Computed values

Crystal	Symmetry	Case	Theory	Remark	Result	measured
hexagonal Sc5C3N	P6_3mc	[0001], [1-100] shear strain component = +4.5%	DFT (r2SCAN)	without LO-TO splitting	highest phonon wavenumber at q = 0 (without LO–TO splitting) 701 cm⁻¹	-
orthorhombic Cd3PbSSe3	Pmm2	-	DFT (LDA)	-	formation enthalpy -0.4 eV per atom	-
cubic Sn6SiO8	F-43m	-	r²SCAN+rVV10	-	atomic volume 18 Å³/atom	Sn6SiO8 (P63mc): volume 18.77 Å³/atom (diffraction)
orthorhombic GaIn2BAs4	Pmm2	-	DFT (PBEsol)	-	elastic Debye temperature θ_D 299.5 K	-
tetragonal GaTiCa	P4/nmm	-	PET-MAD-S 1.6 (machine-learned potential)	without LO-TO splitting	highest phonon wavenumber at q = 0 (without LO–TO splitting) 260 cm⁻¹	-
hexagonal HfTa2B6	P6/mmm	-	SCAN	-	formation enthalpy -0.8 eV per atom	-
pyrite-type cobalt phosphosulphide	-	-	PET-OMat-S (machine-learned potential)	-	formation enthalpy -0.6 eV per atom	-
ScTi2PdN	I4/mcm	-	DFT (r2SCAN)	-	density of electronic states g(E) within roughly 0.2 eV on either side of the Fermi level 0.464 states/eV per atom	-
rhombohedral Al2BiLaO6	R3	-	WC	doubtful	harmonic average of the effective mass of holes over crystal directions 2.415 m₀	-
orthorhombic WVZr	Imma	-	PET-OMat-S (machine-learned potential)	-	formation enthalpy -0.1 eV per atom	-
tetragonal CsK2OBr	P4/mmm	-	GAM	without LO-TO splitting	highest phonon wavenumber at q = 0 (without LO–TO splitting) 212 cm⁻¹	-
tetragonal CdAg2GeO4	I-4	-	hybrid DFT (HSE06)	-	calculated E_g^dir 1.445 eV	-
hexagonal AlSc3B8	P6/mmm	-	PET-OMAD-S (machine-learned potential)	-	formation enthalpy -0.7 eV per atom	-
trigonal WTiSe2Te2	P3m1	-	SCAN+rVV10	-	density of electronic states g(E) within roughly 0.2 eV on either side of the Fermi level 0.249 states/eV per atom	-
cubic CuNbTi2	Fm-3m	-	HISS+SOC	-	atomic volume 15 Å³/atom	-
Al	Fm-3m	-2.4% uniaxial strain along [111]	DFT (PBEsol)	doubtful: the k-mesh, or the interpolation on it, may be too coarse	atomic volume 16 Å³/atom	unstrained Al (Fm-3m): volume 16.41 Å³/atom (diffraction)